DFT results

According to PBE+D3(BJ), VReS4 (P-6m2) has an atomic volume of 16.2 Å³/atom.
At the LDA level, B4As3Sb (Cm) (-3% biaxial strain in the (001) plane) shows an atomic volume of 13.7 Å³/atom.
At the optB88-vdW level, Bi-IV (Cmce) (-0.5% biaxial strain in the (001) plane) shows a DOS within ~0.2 eV of E_F of 0.557 states/eV per atom.
According to LDA, Ni2GeSi (Pmc21) (+3% biaxial strain in the (001) plane) has a DOS within ~0.2 eV of E_F of 0.325 states/eV per atom, an energy difference ΔE with respect to the unstrained lattice of 17.16 meV atom⁻¹ and an average in-plane stress (tensile positive) of 6.968 GPa.
At the MACE-MPA-0+D3(BJ) (machine-learned potential) level, chalcopyrite CuGaSe2 (+1% biaxial strain in the (001) plane) shows an atomic volume of 21.9 Å³/atom. In the lab, unstrained CuGaSe2 (I-42d) shows a volume of 21.76 Å³/atom (293 K, diffraction).
At the LDA level, Zn6Se5Te (R3) shows an enthalpy of formation of -0.60 eV/atom.
According to LDA+U, spinel ZnCr2O4 (-2.4% biaxial strain in the (001) plane) (remark: not the ground state; doubtful: it includes the strain energy of another functional's geometry) has an energy difference ΔE with respect to the unstrained lattice of 8.114 meV atom⁻¹.
According to PBEsol, WMoO6 (Pmm2) (-3% biaxial strain in the (001) plane) has an atomic volume of 13.6 Å³/atom.